Calculated properties

| crystal | symmetry | case | functional | remark | result | measured |
|---|---|---|---|---|---|---|
| FeCo5Pd | R3m | - | DFT (PBEsol) | - | ΔEf 0.09 eV/atom | - |
| Mg2La | P63/mmc | Pb incorporated on the Mg sublattice (site 1 of 2), site fraction 1/24 | hybrid DFT (HSE06) | - | electronic density of states near the Fermi level (within about 0.4 eV) 0.815 states/eV per atom | - |
| Ag | Im-3m | - | WC | - | mean atomic volume 16.9 Å3/atom | Ag (Fm-3m): volume = 17.06 Å³/atom (diffraction) |
| HP-Bi2O3 | - | Sb incorporated on the Bi sublattice (3-fold site), site fraction 1/16 | DSH | - | calculated maximum bandgap in the neighbourhood of the Fermi energy 3.061 eV; calculated E_LUMO − E_HOMO 3.061 eV | Bi2O3 (phase not stated): band gap = 2.8 eV (n-type) |
| Sc6Ge2PTe3 | C2/m | - | DFT (PBEsol) | without LO-TO splitting | highest-frequency Γ mode without LO–TO splitting 303 cm^-1 | - |
| WIr2Al (110) | P4/mmm | 4.0-Å-thick slab | hybrid DFT (HSE06) | - | calculated band gap Eg 0.00 eV | - |
| WMoS2Se2 | P2/m | sheet, 1 layer | HISS+SOC | - | calculated Eg (direct) 2.008 eV | WMoS2Se2 (alloy, P63/mmc): optical gap = 1.74 eV (nanostructure, UV-Vis absorbance) |
| Ag2HgSiSe2Te2 | Aem2 | - | hybrid DFT (HSE06) | - | median optical excitation energy 4.436 eV | - |
| Ti5WZn2 | I4/mmm | Zr incorporated on the Ti sublattice (next to 8 Ti, 2 W and 4 Zn), site fraction 1/20 | DFT (r2SCAN) | - | electronic density of states near the Fermi level (within about 0.4 eV) 1.202 states/eV per atom | - |
| HgGaTeI | P3m1 | - | DFT (LDA) | - | calculated band gap Eg 0.76 eV | - |
| MgPdAuZn (110) | F-43m | 13.3-Å-thick slab | DFT (r2SCAN) | - | surface formation energy 1.08 J/m2 | - |
| LiNbO3-type MgSnO3 (11-20) | - | 5.3-Å-thick slab | DFT (r2SCAN) | - | surface formation energy 1.69 J/m2 | - |